Computed values

Q: What does r2SCAN+D3(BJ) give for La₂TaNbO₈ (lanthanum tantalum niobium oxide) (Cm, #8)?
A: The CBM effective mass is 1.13 m_0.

Task: estimate the hybrid DFT (HSE06) result for ScBiS₃ (scandium bismuth sulfide) (R3c, #161) (uniaxially strained by +1.6% along [11̄00]).
Answer: calculated direct gap Eg,dir 2.495 eV, strain energy 1.107 meV atom⁻¹ and tension-positive uniaxial stress 0.936 GPa

Task: estimate the hybrid DFT (HSE06) result for KCaI2Br (Cmcm).
Answer: calculated bandgap energy 4.86 eV

Task: estimate the DFT (PBEsol) result for CuBi₂ReO₆ (copper bismuth rhenium oxide) (C2/m, #12).
Answer: mean atomic volume 13.0 Å³ per atom

Task: estimate the DFT (PBEsol) result for Cu₃Sn₂S₂ (copper tin sulfide) (R3̄m, #166).
Answer: formation enthalpy -0.12 eV per atom

Task: estimate the DFT-LDA result for Bi1 La1 Li2 S3 Se1 (Pm, #6).
Answer: formation energy referenced to the P2/m phases of Li₂LaBiSe₄ and Li₂LaBiS₄ 9.026 meV atom⁻¹

Q: What does PET-OMAD-S (machine-learned potential) give for Al4 N1 P3 (Amm2, #38) ((001) biaxial strain, ε = +0.75%)?
A: The strain energy is 0.808 meV atom⁻¹ and the mean in-plane stress (negative in compression) is 0.990 GPa.

Q: What does DFT (r2SCAN) give for NiPd₂Cu₃P₆ (nickel palladium copper phosphide) (R3̄, #148)?
A: The mean atomic volume is 14.5 Å³ per atom.

Q: What does DFT (r2SCAN) give for TiPtRu₂ intermetallic (P4/mmm, #123) (lattice parameters set to TiPtNi₂ values)?
A: The (ρλ)_ab is 5.273 10⁻¹⁶ Ω m² and the ρ0λ along c is 6.043 10⁻¹⁶ Ω m².

Task: estimate the DFT (PBEsol) result for rhombohedral BaBiO₃ (uniaxially strained by -1.6% along [0001]).
Answer: strain energy 1.610 meV atom⁻¹ and tension-positive uniaxial stress -2.031 GPa

Task: estimate the DFT (r2SCAN) result for HfNi₂Si₃ (hafnium nickel silicide) (P4̄m2, #115).
Answer: lowest q = 0 optical phonon frequency ν_opt (minus sign if imaginary) 120.8 cm⁻¹

Task: estimate the DFT (r2SCAN) result for Nb₃Ru₂Mo₂ intermetallic (R3̄m, #166).
Answer: basal-plane resistivity due to electron-phonon scattering at 300 K 38.11 μΩ-cm, phonon resistivity ρph parallel to c at T = 300 K 48.56 μΩ-cm, electron-phonon coupling constant λ 0.943 and electronic mean free path ℓ at 300 K 2.868 nm

Task: estimate the MACE-MPA-0 (machine-learned potential) result for TlInRuH6 (P312).
Answer: bulk elastic modulus 47 GPa

Q: What does DFT (PBEsol) give for cristobalite-type AlPO₄ (I4̄, #82) ((001) biaxial strain, ε = -3%)?
A: The strain energy is 3.102 meV atom⁻¹ and the mean in-plane stress (negative in compression) is -0.976 GPa.

Task: estimate the r2SCAN+D3(BJ) result for Br1 Cl1 I1 La1 (R3m, #160).
Answer: CBM effective mass 8.50 m_0

Q: What does DFT (r2SCAN) give for TaRh intermetallic (P2/m, #10)?
A: The electronic density of states near the Fermi level (within about 0.2 eV) is 0.884 states/eV per atom, the free-carrier plasma energy averaged over all directions is 5.278 eV, the mean ρ0 × λ over crystal directions is 8.019 10⁻¹⁶ Ω m² and the energy relative to the P4/mmm phase is 23.52 meV atom⁻¹.

Q: What does DFT (r2SCAN) give for CsKCdO₂ (cesium potassium cadmium oxide) (C2/m, #12)?
A: The mean atomic volume is 23.2 Å³ per atom.

Q: What does rVV10 give for Ag1 H1 S1 (Aem2, #39) ((100) biaxial strain, ε = +1.5%)?
A: The mean atomic volume is 18.8 Å³ per atom.

Q: What does DFT (PBEsol) give for Cu2HgSnS4 (I-42m)?
A: The formation enthalpy is -0.34 eV per atom.

Task: estimate the DFT-LDA result for LaPd₂Al intermetallic (R3̄m, #166).
Answer: formation enthalpy -0.86 eV per atom

Q: What does AM05 give for LiCrBr₄ (lithium chromium bromide) (I4̄, #82)?
A: The electronic density of states near the Fermi level (within about 0.4 eV) is 0.500 states/eV per atom and the maximum site-projected spin moment is 3.043 μB.

Q: What does PET-OMAD-S (machine-learned potential) give for Hf2Ge (I4/mcm) (+3% shear strain between [001] and [110])?
A: The lowest q = 0 optical phonon frequency ν_opt (minus sign if imaginary) is 81.16 cm⁻¹.

Q: What does DFT-LDA give for TiS₂ (titanium sulfide) (P4₂/mnm, #136) (P = 2 GPa)?
A: The mean atomic volume is 18.0 Å³ per atom.
Experimentally, TiS2 (C2/m) at ambient pressure has a volume of 39.12 Å³/atom (diffraction).

Q: What does SOGGA give for Ba2ScTaO6 (P4/mmm)?
A: The single-crystal elastic constant C33 is 337.6 GPa, the single-crystal elastic constant C44 is 95.94 GPa, the νH is 0.240, the longitudinal sound velocity vl (polycrystalline) is 6.408 km/s, the polycrystalline transverse sound velocity is 3.749 km/s and the Debye temperature (elastic) is 516.8 K.

Q: What does CHGNet 0.3.0 (machine-learned potential) give for BeZnSe₂ (beryllium zinc selenide) (P4̄m2, #115) (+2% uniaxial deformation along [001], cell otherwise fixed)?
A: The strain energy is 2.346 meV atom⁻¹ and the tension-positive uniaxial stress is 1.689 GPa.

Q: What does BEEF-vdW give for HfZr₃C (hafnium zirconium carbide) (Pm3̄m, #221)?
A: The lowest q = 0 optical phonon frequency ν_opt (minus sign if imaginary) is 131.3 cm⁻¹.

Q: What does PET-OMat-S (machine-learned potential) give for B1 P2 Ru3 Sc3 (P6̄2m, #189) (remark: without LO-TO splitting)?
A: The highest-frequency Γ mode without LO–TO splitting is 465 cm⁻¹.

Q: What does DFT (PBEsol) give for In2 S2 Sc1 Te2 (Cm, #8)?
A: The electronic density of states near the Fermi level (within about 0.2 eV) is 0.389 states/eV per atom.

Task: estimate the DFT (r2SCAN) result for Ni₂AlSi (nickel aluminum silicide) (Fm3̄m, #225).
Answer: lowest q = 0 optical phonon frequency ν_opt (minus sign if imaginary) 160.1 cm⁻¹

Q: What does DFT (r2SCAN) give for OsGaTl intermetallic (I4mm, #107)?
A: The electronic density of states near the Fermi level (within about 0.2 eV) is 0.204 states/eV per atom and the average electron speed at the Fermi level is 4.931 10⁵ m/s.

Task: estimate the DFT-LDA result for Hf2 In3 Ir3 Mg3 Zr1 (Imm2, #44) (remark: doubtful).
Answer: CBM effective mass 0.99 m_0

Q: What does HSE06+BSE give for Ba₃Bi₂O₈ (barium bismuth oxide) (R3̄m, #166)?
A: The Eb (lowest direct exciton) is 0.710 eV and the lowest optically allowed excitonic transition energy is 2.421 eV.